ordered Ba0.5Sr2.5SiO5 (Fmm2, orthorhombic), -3.6% biaxial strain in the (001) plane, other dimensions held
functional: GGA-PBEsol
remark: without LO-TO splitting
highest Γ-point phonon frequency: 956 cm-1

CdAgZr2 (P4/mmm, tetragonal)
functional: LDA (VWN)
DOS near EF (about ±0.2 eV): 1.035 states/eV per atom
average band velocity magnitude at EF: 3.951 10⁵ m/s

Sn3Cd5Se8 (R-3m, rhombohedral), +3% biaxial strain in the (0001) plane, other dimensions held
functional: HSE
DOS near EF (about ±0.4 eV): 0.130 states/eV per atom
energy relative to the unstrained structure: 18.12 meV/atom
average in-plane normal stress (+ tensile, − compressive): 3.697 GPa

WVGe4 (C2/m, monoclinic)
functional: BEEF-vdW
E_form: 0.01 eV per atom

CdNaRbO2 (C2/m, monoclinic)
functional: B3LYP
volume per atom: 18.6 Å³/atom

ordered CdS0.5Te0.5 (Pmn21, orthorhombic), at 1 GPa
functional: r²SCAN
lowest Γ-point phonon frequency excluding acoustic modes (imaginary reported as negative): 31.32 cm-1

Al5As2P3 (R3m), +1.5% biaxial strain in the (0001) plane
functional: GFN1-xTB (tight binding)
energy relative to the unstrained structure: 4.202 meV/atom
average in-plane normal stress (+ tensile, − compressive): 2.029 GPa

cubic zinc telluride
functional: r²SCAN
lattice constant a: 6.114 Å
calculated density: 5.609 g/cm3
⟨dNN⟩: 2.647 Å
shortest Zn–neighbor distance in the first coordination shell: 2.647 Å
first-shell Zn bond distance (max.): 2.647 Å
expt.: a = 6.101 Å (zincblende, 298 K), density 5.7 g/cm³ (300 K)

ZnAg2Se4 (I41/a, tetragonal)
functional: GGA-PBEsol
theoretical VBM–CBM gap: 0.00 eV

B2 nickel monoaluminide (Pm-3m, cubic), +1.5% shear strain between [110] and [001]
functional: WC
DOS near EF (about ±0.2 eV): 0.414 states/eV per atom
average band velocity magnitude at EF: 7.002 10⁵ m/s

Rb2KNbO4 (I-42m)
functional: SevenNet-l3i5+D3(BJ) (machine-learned potential)
shear modulus (VRH average): 8.99 GPa
E_VRH: 24.82 GPa
elastic stiffness c11: 41.82 GPa
elastic stiffness c12: 28.79 GPa
elastic stiffness c13: 29.54 GPa
elastic stiffness c33: 56.56 GPa

Al2Ru (Fddd, orthorhombic)
functional: evGW0@r2SCAN
theoretical VBM–CBM gap: 1.07 eV
expt.: band gap 0.3 eV (polycrystal, 95% dense, Arrhenius fit of resistivity above 500 K)

In2Zn3PdZr2 (P-4m2, tetragonal), on the lattice of Zr2PdCu3In2
functional: r²SCAN
DOS near EF (about ±0.2 eV): 0.393 states/eV per atom

HgInBr (F-43m)
functional: r²SCAN
me*: 0.43 m_0

Al3InN3P (P3m1, trigonal)
functional: GGA-PBEsol
remark: without LO-TO splitting
highest Γ-point phonon frequency: 703 cm-1

GaZnAsS (R3m, rhombohedral), +0.75% biaxial strain in the (0001) plane
functional: DD-RSH-CAM
theoretical VBM–CBM gap: 2.03 eV

Sc2O (P63mc)
functional: HSEsol
theoretical VBM–CBM gap: 0.00 eV

NiSbSe (Pmn21, orthorhombic)
functional: HSE
theoretical VBM–CBM gap: 0.00 eV

SnPdTe4 (C2/m, monoclinic), on the lattice of PdSnSe4
functional: rVV10
lowest Γ-point phonon frequency excluding acoustic modes (imaginary reported as negative): 26.09 cm-1

La3As2 (C2/m)
functional: HSE
DOS near EF (about ±0.4 eV): 0.543 states/eV per atom

AgBiF4 (I41/amd)
functional: r2SCAN+D4
static k value: 31.5

HfGe2SiO8 (I-4m2, tetragonal)
functional: GGA-PBEsol
E_form: -2.24 eV per atom

ordered Ga0.25Al0.75Sb0.5As0.5 (Pmm2, orthorhombic)
functional: LDA
volume per atom: 25.2 Å³/atom

Ga2Ti4VTa (I4/mmm, tetragonal)
functional: r²SCAN
lowest Γ-point phonon frequency excluding acoustic modes (imaginary reported as negative): 95.86 cm-1

ordered Sr1.5Ca0.5SO (Cmmm, orthorhombic)
functional: GGA-PBEsol
remark: doubtful: the cell and its end members may not have kept one structure
ΔE_mix vs. Cmmm Sr3CaO4 and Cmmm Sr3CaS4: 266.6 meV/atom

EuLiSF (P4/nmm)
functional: HSE
remark: without LO-TO splitting
highest Γ-point phonon frequency: 465 cm-1

dihafnium nitride (Hf2N) (P-3m1, trigonal)
functional: GGA-PBEsol
product of resistivity and electron mean free path in the ab plane: 11.09 10⁻¹⁶ Ω m²
c-axis resistivity scaling figure of merit (ρ0λ): 8.925 10⁻¹⁶ Ω m²

GaCdCuSe3 (Cm, monoclinic)
functional: PET-MAD-S 1.6 (machine-learned potential)
volume per atom: 24.0 Å³/atom

Zn2PdMo (P4/mmm, tetragonal)
functional: r²SCAN
remark: doubtful
mean free path of electrons at 300 K: 6.653 nm

rocksalt caesium bromide
functional: GGA-PBEsol
Poisson's ratio νH in the Hill approximation: 0.302
longitudinal acoustic velocity (polycrystalline average): 2.315 km s⁻¹
vt (polycrystal): 1.232 km s⁻¹
ΘD (elastic): 113.8 K
expt.: CsBr (CsCl structure, Pm-3m): transverse speed of sound 1.393 km/s (polycrystal, derived from elastic constants and density, VRH average); CsBr (CsCl type, Pm-3m): longitudinal speed of sound 2.478 km/s (single crystal, 298 K, Hill average of single-crystal constants, ultrasonic pulse); CsBr (Pm-3m): Poisson's ratio 0.257 (polycrystal, 300 K, Hill average computed from single-crystal elastic constants), Debye temperature 149 K (from elastic constants, ultrasonic elastic constants at low temperature)

Ag2YMgSi2 (P-3m1, trigonal)
functional: SCAN
volume per atom: 18.4 Å³/atom

AlZr3 (P-6m2)
functional: GGA-PBEsol
DOS near EF (about ±0.2 eV): 1.162 states/eV per atom
average band velocity magnitude at EF: 2.807 10⁵ m/s
free-carrier plasma energy averaged over all directions: 3.982 eV
in-plane Drude plasma frequency: 4.082 eV
free-carrier plasma energy in the c direction: 3.773 eV
direction-averaged resistivity scaling figure of merit (ρ0λ): 11.97 10⁻¹⁶ Ω m²